Crystal	Space group	Functional	Result
trigonal PbAs₂O₆	P3̄1m, no. 162	r²SCAN+rVV10	CBM effective mass 0.39 m_0
monoclinic CaP₂O₄F₄	C2/c, no. 15	PBEsol ΔSCF, scaled to measurement	first 4f-to-5d absorption energy E_abs of Ce(III) 4.27 eV; 5d-to-4f radiative transition energy of trivalent cerium 4.02 eV
orthorhombic TiZnN₂	Pmc2₁, no. 26	DFT-HSE06	computed Eg^dir 3.75 eV
GaSb with 40% AlSb, doped with 10^19.65 cm⁻³ Be, grown at 520 °C with anion share 0.6	-	r²SCAN	common logarithm of the number of holes per cubic centimeter 19.65; acceptor ionization energy EA 0.0177 eV; log10 of the compensating charge concentration in cm⁻³ 12.1; log10 of the solid solubility limit in atoms/cm³ 19.97; μ − μ_sat -0.127 eV
triclinic Pd₂YCa	P1, no. 1	DFT-r2SCAN	net magnetization 0.00 μB/atom
KCuSc2Te4	Cmcm	r²SCAN+rVV10	net magnetization 0.00 μB/atom
monoclinic NaAsSe₂	Cc, no. 9	r²SCAN+rVV10	net magnetization 0.00 μB/atom
monoclinic TiAu₂PdO₆	C2/m, no. 12	DFT-HSE06	computed band gap Eg 2.67 eV
orthorhombic ZnIrPa	Pnma, no. 62	DFT-PBEsol	atomic volume 18.4 Å3/atom
orthorhombic GaCl₂	Pnna, no. 52	r²SCAN+rVV10	CBM effective mass 0.95 m_0
(112̄0) hexagonal SnTh₂ surface	P6₃/mmc, no. 194	DFT-PBE	surface energy γ 1.01 J/m²
cubic SnYLi	F4̄3m, no. 216	DFT-PBE	computed Eg^dir 0.73 eV